DFT results

When N₃NbTiZr in Imm2, no. 44 (+1.6% biaxial strain in the (001) plane, other dimensions held) is calculated with RPBE, the density of states within about 0.2 eV of the Fermi level is 0.434 states/eV per atom, the energy relative to the unstrained cell is 10.89 meV/atom and the mean in-plane stress, positive in tension is 9.086 GPa. We ran GW (G₀W₀@PBE) on sodium hexafluorotitanate in P-3m1, no. 164 and found that its theoretical smallest direct gap is 8.845 eV. When Ba2LaFeO6 in Fm-3m is calculated with PET-OMat-S (machine-learned potential), the lowest optical phonon at the zone centre (negative if imaginary) is 57.65 cm⁻¹. We ran PBE+U on Bi₂EuNb₂O₉ in Cmc2₁, no. 36 and found that its volume is 15 Å³/atom. We ran PBE+D3(BJ) on Cd₂O₈SSe in Amm2, no. 38 (+1.6% biaxial strain in the (001) plane) and found that its volume is 14 Å³/atom. We ran HSE06@PBE on cooperite (platinum(II) sulfide) (-2% biaxial strain in the (001) plane) and found that its theoretical smallest direct gap is 1.575 eV. As measured, PtS (tetragonal, B17, P42/mmc) has a band gap of 0.64 eV (polycrystal, thermal gap, p-type). We ran rev-vdW-DF2 on α-Sn in Fd-3m and found that its Poisson's ratio (Hill average) is 0.276, its Vickers hardness (empirical estimate) is 3.024 GPa, its longitudinal speed of sound in a polycrystal is 3.443 km/s, its transverse speed of sound in a polycrystal is 1.915 km/s and its elastic Debye temperature is 192.1 K. Measurements on it find a Debye temperature of 210 K (gray, calorimetric, low-temperature limit). Measurements on Sn (I41/amd) find a Poisson's ratio of 0.36, a Vickers hardness of 7 kgf/mm² (microhardness), a longitudinal speed of sound of 3.3 km/s (isotropic) and a transverse speed of sound of 1.67 km/s (293 K, isotropic solid). We ran GW (G₀W₀@PBE) on ZrPtGe in F-43m and found that its theoretical band gap is 1.5 eV. We ran optB88-vdW on O₆SnSr₂Ti in P4/mbm, no. 127 and found that its formation energy is -3.0 eV/atom. We ran AM05 on LaO₂SeTi in P4/mmm, no. 123 and found that its density of states within about 0.2 eV of the Fermi level is 0.364 states/eV per atom. When wurtzite gallium arsenide in P6₃mc, no. 186 is calculated with PET-MAD-S 1.6 (machine-learned potential), the volume is 23 Å³/atom. Experimentally, GaAs (F-43m) has a volume of 22.59 Å³/atom (diffraction). We ran PBE0 on tausonite (strontium titanate) (-0.75% biaxial strain in the (111) plane) and found that its theoretical smallest direct gap is 4.417 eV. As measured, unstrained SrTiO3 (cubic perovskite, Pm-3m) has a smallest direct gap of 3.75 eV.